Calculated properties

MoLi7 intermetallic (space group Fm-3m) / WC / total magnetic moment per atom 0.41 μB per atom
layered perovskite Sr2RuO4 / SevenNet-l3i5 (machine-learned potential) / formation enthalpy -2.08 eV per atom
NaLiNbO2 (space group Cm) / GGA-PBE / electronic density of states near the Fermi level (within about 0.4 eV) 0.316 states/eV per atom
SnGe3S2Se2 (space group Pm), +2.4% biaxial strain in the (001) plane / optB88-vdW / calculated energy band gap 1.14 eV
CsVI3 (space group P63/mmc), no spin / r²SCAN / a-axis lattice constant 8.063 angstrom / unit-cell edge length c 6.804 angstrom / calculated density 4.895 g/cm³ / mean nearest-neighbour (NN) spacing 3.029 angstrom [experimental value: CsVI3 (P63/mmc): a = 8.124, c = 6.774 Å (diffraction)]
TaReMo2P4 (tantalum rhenium molybdenum phosphide) (space group Pmm2), +2% biaxial strain parallel to (001) / GGA-PBE / a-axis lattice constant 3.262 angstrom / unit cell dimension b 3.320 angstrom / unit-cell edge length c 11.16 angstrom / calculated density 9.387 g/cm³ / mean nearest-neighbour (NN) spacing 2.481 angstrom / shortest center-to-vertex distance in the P coordination polyhedron 2.468 angstrom
ordered In0.75Ga0.25P0.5As0.5 (space group Amm2), under 0.5 GPa / GGA-PBEsol / distance from P to its farthest first-shell neighbor 2.547 angstrom / relative change in volume ΔV/V0 -0.761 %
ZrTaTi2Si4 (zirconium tantalum titanium silicide) (space group Fmmm) / GGA-PBE / electronic density of states near the Fermi level (within about 0.4 eV) 0.555 states/eV per atom
RuPt2 intermetallic (space group P-3m1) / SevenNet-l3i5 (machine-learned potential) / formation enthalpy 0.02 eV per atom
BaPbTiSnO6 (space group I-4) / MACE-MPA-0+D3(BJ) (machine-learned potential) / lowest optical-branch frequency at the BZ center (negative for an imaginary mode) -41.25 1/cm
Mn6GaSn intermetallic (space group P-6m2) / PET-OMat-S (machine-learned potential) (remark: not the ground state) / incompressibility 80 GPa
Ca4ZrCr3O12 (space group Cmmm) / PBE+U / total magnetic moment per atom 0.31 μB per atom
InBP2 (space group P3m1) / PET-OMat-S (machine-learned potential) / incompressibility 80 GPa
Cu3Au-type PtNi3 / GGA-PBEsol / electronic density of states near the Fermi level (within about 0.2 eV) 1.629 states/eV per atom / average Fermi velocity 2.542 10⁵ m/s / spin polarisation of the electronic states near the Fermi level -61.43 % / modulus of rigidity (Hill average) 102.0 GPa / isotropic Young's modulus in the Voigt–Reuss–Hill (VRH) scheme 267.4 GPa / single-crystal elastic constant C11 319.2 GPa
In2AlP2As (space group P3m1) / PBE0 / calculated energy band gap 2.07 eV
B20 RuSi / vdW-DF-cx / calculated energy band gap 0.23 eV [experimental value: band gap 0.31 eV (activated resistivity)]